[GGA-PBEsol] beta-SbO2 (C2/c): theoretical bandgap = 2.2 eV; vs experiment: SbO2 (Pna21): band gap = 3.26 eV (powder, UV-vis absorption at room temperature)
[PBE0@PBE] ordered NaBr₀.₅Cl₀.₅ (P4/mmm): theoretical lowest direct band-gap energy E_dir = 6.599 eV
[GGA-PBE] (11-20) strontium subnitride surface (R-3m), d_slab = 7.7 Å: ionisation energy = 2.2 eV
[GGA-PBE] (010) ordered TiSi₀.₅Ge₀.₅ surface (C2/m), d_slab = 7.3 Å: work function = 4.0 eV
[PET-OMat-S (machine-learned potential)] In₂Al₅GaAs₈ (Imm2): shear modulus (VRH average) = 34.54 GPa, E_VRH = 87.12 GPa, Γ-point frequency of the computational cell's topmost phonon branch = 347.8 1/cm, mixing energy relative to InGa₃As₄ and InAl₃As₄ in the Amm2 structure = -0.098 meV/atom, ν_VRH = 0.261, empirical-model Hv = 5.216 GPa
[MACE-MPA-0 (machine-learned potential)] Ti2N2S (Cmc21): bulk modulus = 21 GPa
[GGA-PBEsol] Cs₂HF (R-3m), neutral interstitial copper atom, 28 atoms/cell (remark: doubtful: the moment doesn't fit the electron count, so bands are partly filled on this k-mesh): net μ_spin per cell = 0.852 μB, largest on-site spin moment = 0.025 μB
[MACE-MPA-0 (machine-learned potential)] Y₂AgAuTi₄O₁₂ (Pm): shear modulus (VRH average) = 30.93 GPa, E_VRH = 85.82 GPa, Γ-point frequency of the computational cell's topmost phonon branch = 727.9 1/cm, mixing energy relative to YAuTi₂O₆ and YAgTi₂O₆ in the Pmn21 structure = 2.296 meV/atom, ν_VRH = 0.387, polycrystalline P-wave velocity = 5.337 km s⁻¹
[PET-MAD-S 1.6 (machine-learned potential)] tungsten ditelluride (Pmn2₁), two-dimensional structure, thickness 1 layer (remark: doubtful: it includes the strain energy of another functional's geometry): formation enthalpy = -0.1 eV per atom
[DFT-LDA] HfNbO₄ (Pmmn): theoretical bandgap = 0.0 eV
[GGA-PBEsol] (11-20) TiSiC₂ surface (P6₃mc), d_slab = 8.1 Å: ionisation energy = 4.3 eV
[GGA-PBE] ordered Hg₀.₅Zn₀.₅Te (P3m1), neutral tellurium-on-zinc antisite defect (site 3 of 3), 36 atoms/cell (remark: doubtful): net μ_spin per cell = 0.124 μB, largest on-site spin moment = 0.031 μB